According to AM05, Rb2GeS3 in C2/m ((001) biaxial strain, ε = +1.5%) has a volume of 32.4 Å³/atom. In the lab, unstrained Rb2GeS3 (C2/m) shows a volume of 30.40 Å³/atom (296 K, diffraction).

At the DFT (PBE) level, SnO2 in C2/c shows a volume of 16.8 Å³/atom. Experimentally, SnO2 (P42/mnm) has a volume of 11.92 Å³/atom (diffraction).